DFT results

Calculations on Ga5Al3TeSe7 in P3m1 with HSE06+D3(BJ) yield a theoretical lowest direct bandgap of 1.489 eV, a mh* (harmonic average over directions) of 0.275 m_0, a VRH shear modulus G of 22.78 GPa, an aggregate Young's modulus Y (VRH) of 56.54 GPa, an elastic modulus C11 of 103.2 GPa and an elastic modulus C12 of 27.54 GPa.
With HSE06, we obtain for NaAgCdSiTe4 in I-4 (on the lattice of NaAgZnSiTe4) a theoretical lowest direct bandgap of 2.161 eV.
Calculations on LaYV₂O₈ in I4̄, no. 82 with HSE06 yield a theoretical lowest direct bandgap of 4.529 eV.
Experiment gives MgNb2O6 (Pbcn) an optical gap of 4.2 eV (single crystal, 15 K, optical absorption edge). With HSE06, we obtain for magnesium niobate in P2₁/c, no. 14 a theoretical lowest direct bandgap of 4.503 eV.